At the DFT (r2SCAN) level, orthorhombic NbVFe [Imma, #74] ((010) in-plane biaxial strain of +2.4%) (remark: doubtful) shows a lattice constant a of 5.014 Å, a lattice constant b of 4.964 Å, a lattice constant c of 6.812 Å, a density of 7.822 g/cm³, a mean distance to the nearest neighbour of 2.579 Å and a shortest distance from Nb to its first shell of neighbours of 2.834 Å.

At the DFT (r2SCAN) level, tetragonal Pd$_2$Cu$_2$InSn [I4mm, #107] ((110) in-plane biaxial strain of +0.8%) shows a lattice constant a of 3.798 Å, a lattice constant c of 13.94 Å, a density of 9.473 g/cm³, a mean distance to the nearest neighbour of 2.650 Å, a shortest distance from Pd to its first shell of neighbours of 2.610 Å and a longest distance from Pd to its first shell of neighbours of 2.862 Å.

At the DFT (r2SCAN) level, orthorhombic ZnGeO$_3$ [Amm2, #38] (+1% uniaxial deformation along [010]) shows a lattice constant a of 3.009 Å, a lattice constant b of 5.636 Å, a lattice constant c of 8.435 Å, a density of 4.319 g/cm³, a mean distance to the nearest neighbour of 1.804 Å and a shortest distance from Zn to its first shell of neighbours of 2.019 Å.

At the DFT (r2SCAN) level, rhombohedral ordered GeS$_{0.25}$Se$_{0.25}$Te$_{0.5}$ [R3m, #160] (6 GPa) shows a lattice constant a of 3.942 Å, a lattice constant c of 39.26 Å, a density of 6.191 g/cm³, a mean distance to the nearest neighbour of 2.680 Å, a shortest distance from Ge to its first shell of neighbours of 2.562 Å and a longest distance from Ge to its first shell of neighbours of 3.024 Å.

At the hybrid DFT (HSE06) level, ScIn3AlN5 [R3m] shows a lattice constant a of 3.421 Å, a lattice constant c of 42.11 Å, a density of 5.676 g/cm³ and a mean distance to the nearest neighbour of 2.060 Å.

At the DFT (r2SCAN) level, tetragonal Sc$_3$Au$_2$Cu [P4/mmm, #123] shows a lattice constant a of 3.338 Å, a lattice constant c of 10.00 Å, a density of 8.823 g/cm³ and a mean distance to the nearest neighbour of 2.877 Å.

At the DFT (r2SCAN) level, orthorhombic Ti$_8$PbGe$_3$ [Imm2, #44] (2.5 GPa) shows a lattice constant a of 4.542 Å, a lattice constant b of 10.81 Å, a lattice constant c of 7.886 Å, a density of 6.928 g/cm³, a mean distance to the nearest neighbour of 2.615 Å and a shortest distance from Ge to its first shell of neighbours of 2.544 Å.

At the hybrid DFT (HSE06) level, Cd4SSe3 [Pm] (-1.6% biaxial strain in the (001) plane) shows a lattice constant a of 6.898 Å, a lattice constant b of 4.232 Å, a lattice constant c of 7.582 Å, a density of 5.391 g/cm³, a mean distance to the nearest neighbour of 2.593 Å and a shortest distance from S to its first shell of neighbours of 2.542 Å.

At the r2SCAN+D3(BJ) level, rhombohedral ZrS$_2$ [R$\bar{3}$m, #166] ((0001) in-plane biaxial strain of +1%) shows a lattice constant a of 3.710 Å, a lattice constant c of 35.20 Å, a density of 3.690 g/cm³, a mean distance to the nearest neighbour of 2.571 Å, a shortest distance from Zr to its first shell of neighbours of 2.570 Å and a longest distance from Zr to its first shell of neighbours of 2.571 Å. Measurements on unstrained ZrS2 (P-3m1) find a density of 3.78 g/cm³.

At the DFT (r2SCAN) level, cubic LiCu$_3$ [Pm$\bar{3}$m, #221] shows a lattice constant a of 3.586 Å, a density of 7.117 g/cm³, a mean distance to the nearest neighbour of 2.535 Å, a shortest distance from Cu to its first shell of neighbours of 2.535 Å and a longest distance from Cu to its first shell of neighbours of 2.535 Å.

According to DFT (r2SCAN), orthorhombic Ga$_2$S$_2$Se [Imm2, #44] has a lattice constant a of 3.701 Å, a lattice constant b of 11.45 Å, a lattice constant c of 5.400 Å, a density of 4.102 g/cm³ and a mean distance to the nearest neighbour of 2.327 Å.

According to DFT (r2SCAN), rhombohedral AlBN$_2$ [R3m, #160] (15 GPa) has a lattice constant a of 2.794 Å, a lattice constant c of 27.51 Å, a density of 3.524 g/cm³, a mean distance to the nearest neighbour of 1.630 Å, a shortest distance from N to its first shell of neighbours of 1.502 Å and a longest distance from N to its first shell of neighbours of 1.844 Å.

At the hybrid DFT (HSE06) level, tetragonal ZnAl$_2$Se$_4$ [I$\bar{4}$2m, #121] ((110) in-plane biaxial strain of -1%) shows a lattice constant a of 5.436 Å, a lattice constant c of 11.27 Å, a density of 4.340 g/cm³, a mean distance to the nearest neighbour of 2.411 Å, a shortest distance from Zn to its first shell of neighbours of 2.459 Å and a longest distance from Zn to its first shell of neighbours of 2.462 Å. In experiments on unstrained ZnAl2Se4 (chalcopyrite type, I-4), the density is 4.37 g/cm³.

At the hybrid DFT (HSE06) level, trigonal SrCa$_2$F$_6$ [P$\bar{3}$1m, #162] shows a lattice constant a of 5.951 Å, a lattice constant c of 5.012 Å, a density of 3.044 g/cm³, a mean distance to the nearest neighbour of 2.284 Å, a shortest distance from F to its first shell of neighbours of 2.262 Å and a longest distance from F to its first shell of neighbours of 2.457 Å.

According to r2SCAN+rVV10, MoSSe [Cm] has a lattice constant a of 12.94 Å, a lattice constant b of 3.241 Å, a lattice constant c of 9.805 Å, a density of 5.913 g/cm³, a mean distance to the nearest neighbour of 2.441 Å and a β of the conventional cell of 122.0 °.

At the hybrid DFT (HSE06) level, stannite-type Cu$_2$CdSiTe$_4$ shows a lattice constant a of 6.165 Å, a lattice constant c of 11.90 Å, a density of 5.713 g/cm³, a mean distance to the nearest neighbour of 2.591 Å, a shortest distance from Cu to its first shell of neighbours of 2.596 Å and a longest distance from Cu to its first shell of neighbours of 2.596 Å. Experimentally, it has a = 6.073 Å (tetragonal) and a density of 5.8811 g/cm³ (tetragonal, calculated from X-ray cell).

According to DFT (PBEsol), vacancy-ordered double perovskite Cs2PtCl6 [Fm-3m, #225] (at 2 GPa) has a lattice constant a of 9.792 Å, a density of 4.766 g/cm³, a mean distance to the nearest neighbour of 2.573 Å, a shortest distance from Pt to its first shell of neighbours of 2.319 Å, a longest distance from Pt to its first shell of neighbours of 2.319 Å and a change in volume of -11.03 %. In experiments on Cs2PtCl6 (Fm-3m) at ambient pressure, a = 10.19 Å (powder) and the density is 4.197 g/cm³.

According to DFT (r2SCAN), TiFeIrZn [F-43m] (remark: doubtful) has a lattice constant a of 6.034 Å, a density of 10.93 g/cm³ and a mean distance to the nearest neighbour of 2.613 Å.

According to DFT (r2SCAN), cubic Ba$_3$GeO [Pm$\bar{3}$m, #221] has a lattice constant a of 5.374 Å, a density of 5.355 g/cm³, a mean distance to the nearest neighbour of 2.910 Å and a mean distance from Ge to its 12 nearest neighbours of 3.800 Å.

According to DFT (r2SCAN), tetragonal K$_2$TlInCl$_8$ [I$\bar{4}$, #82] (2 GPa) has a lattice constant a of 6.740 Å, a lattice constant c of 14.56 Å, a density of 3.420 g/cm³, a mean distance to the nearest neighbour of 2.525 Å, a shortest distance from In to its first shell of neighbours of 2.381 Å and a longest distance from In to its first shell of neighbours of 2.381 Å.

According to DFT (r2SCAN), monoclinic Os$_2$O$_5$ [C2/m, #12] has a lattice constant a of 9.439 Å, a lattice constant b of 3.882 Å, a lattice constant c of 6.088 Å, a density of 8.497 g/cm³, a mean distance to the nearest neighbour of 1.893 Å and a β of the conventional cell of 126.2 °.

At the DFT (r2SCAN) level, Sr2Ca2SbBiO [I4mm] (+1% uniaxial strain along [001]) shows a lattice constant a of 4.803 Å, a lattice constant c of 17.26 Å, a density of 5.024 g/cm³, a mean distance to the nearest neighbour of 2.795 Å, a shortest distance from Sb to its first shell of neighbours of 3.305 Å and a longest distance from Sb to its first shell of neighbours of 3.442 Å.

According to DFT (r2SCAN), trigonal BaLaZn$_2$Si$_2$ [P$\bar{3}$m1, #164] has a lattice constant a of 4.271 Å, a lattice constant c of 9.352 Å, a density of 5.207 g/cm³ and a mean distance to the nearest neighbour of 2.775 Å.

According to DFT (r2SCAN), hexagonal AuZn$_5$ [P$\bar{6}$2m, #189] (2.5 GPa) has a lattice constant a of 4.752 Å, a lattice constant c of 4.356 Å, a density of 10.21 g/cm³, a mean distance to the nearest neighbour of 2.687 Å, a shortest distance from Au to its first shell of neighbours of 2.719 Å and a longest distance from Au to its first shell of neighbours of 2.744 Å.

According to hybrid DFT (HSE06), triclinic ordered Al$_{0.25}$In$_{0.75}$P$_{0.5}$As$_{0.25}$Sb$_{0.25}$ [P1, #1] (+2% uniaxial deformation along [010]) has a lattice constant a of 5.968 Å, a lattice constant b of 6.132 Å, a lattice constant c of 7.291 Å, a density of 4.816 g/cm³, a mean distance to the nearest neighbour of 2.503 Å and a shortest distance from As to its first shell of neighbours of 2.500 Å.

At the DFT (r2SCAN) level, tetragonal ordered BeS$_{0.5}$Te$_{0.5}$ [I$\bar{4}$2d, #122] ((001) in-plane biaxial strain of +2.4%) shows a lattice constant a of 5.392 Å, a lattice constant c of 10.29 Å, a density of 3.943 g/cm³, a mean distance to the nearest neighbour of 2.237 Å, a shortest distance from S to its first shell of neighbours of 2.165 Å and a longest distance from S to its first shell of neighbours of 2.165 Å.

At the DFT (r2SCAN) level, CdAlSbSe [R3m] (-1.2% biaxial strain in the (0001) plane) shows a lattice constant a of 4.301 Å, a lattice constant c of 21.41 Å, a density of 4.940 g/cm³, a mean distance to the nearest neighbour of 2.545 Å, a shortest distance from Se to its first shell of neighbours of 2.424 Å and a longest distance from Se to its first shell of neighbours of 2.695 Å.

At the r2SCAN+rVV10 level, hexagonal SiC [P$\bar{6}$m2, #187] (+0.5% uniaxial deformation along [11$\bar{2}$0]) shows a lattice constant a of 3.079 Å, a lattice constant c of 6.825 Å, a density of 2.369 g/cm³, a mean distance to the nearest neighbour of 1.778 Å, a shortest distance from C to its first shell of neighbours of 1.778 Å and a longest distance from C to its first shell of neighbours of 1.782 Å. As measured, unstrained SiC (4H, P63mc) has a density of 3.2 g/cm³.

According to DFT (r2SCAN), tetragonal Bi$_3$O$_4$Br [P4/mmm, #123] has a lattice constant a of 3.944 Å, a lattice constant c of 9.361 Å, a density of 8.792 g/cm³ and a mean distance to the nearest neighbour of 2.430 Å.

According to DFT (r2SCAN), tetragonal Ca$_3$MgCu$_2$ [P4/mmm, #123] has a lattice constant a of 3.533 Å, a lattice constant c of 12.04 Å, a density of 3.001 g/cm³, a mean distance to the nearest neighbour of 3.130 Å and a mean distance from Cu to its 8 nearest neighbours of 3.061 Å.

At the DFT (r2SCAN) level, tetragonal ordered Mg$_{2.5}$Cd$_{0.5}$Pt$_2$Au [I4/mmm, #139] (5 GPa) shows a lattice constant a of 4.242 Å, a lattice constant c of 21.06 Å, a density of 12.34 g/cm³, a mean distance to the nearest neighbour of 2.716 Å, a shortest distance from Pt to its first shell of neighbours of 2.679 Å and a longest distance from Pt to its first shell of neighbours of 2.999 Å.

According to DFT (r2SCAN), Rh$_3$In$_2$S$_2$ shandite has a lattice constant a of 5.634 Å, a lattice constant c of 13.61 Å, a density of 8.023 g/cm³ and a mean distance to the nearest neighbour of 2.435 Å. In experiments on it, a = 5.588 Å (293 K, X-ray diffraction).